We ran rVV10 on SrInCdSb2 (space group P3m1) and found that its ΔH_f is -0.42 eV/atom.
When the (110) surface plane of ordered Mg₀.₆Zn₀.₄O (space group I4/mmm, no. 139) (6.4 Å film) is calculated with DFT (PBEsol), the γ_surf is 0.90 J m-2.
In experiments on HfC (Fm-3m), the work function is 4.63 eV. We ran DFT (PBEsol) on the (001) surface of rock-salt HfC (space group Fm-3m) (13.8 Å film) and found that its vacuum work function is 4.18 eV.
When InGaAsSb (space group P3m1, no. 156) is calculated with DFT (r2SCAN), the calculated min. direct gap is 0.177 eV.
When a neutral Tl-on-Ni antisite in Ni2TlS2 (space group I4/mmm) (25-atom cell) is calculated with DFT (r2SCAN), the D(E) averaged from about 0.4 eV below to about 0.4 eV above E_F is 0.753 states/eV per atom.
We ran DFT (PBEsol) on the v(As)⁰ defect (site 1 of 3) in ordered GaAs₀.₆Sb₀.₄ (space group Cm, no. 8) (30-atom cell) and found that its mean outward relaxation of the nearest neighbours around the defect is -0.357 angstrom and its maximum host-atom displacement Δr_max is 0.926 angstrom.
When the As(Ge) defect (site 3 of 3) in Si₂CGe (space group P1, no. 1) (1 in 6) is calculated with DFT (PBEsol), the D(E) averaged from about 0.4 eV below to about 0.4 eV above E_F is 0.222 states/eV per atom.
We ran PET-OMat-S (machine-learned potential) on the Cdᵢ⁰ defect in CaCd₂As₂ (space group P-3m1, no. 164) (30-atom cell, from the pure elements) and found that its formation energy E_f is 2.13 eV.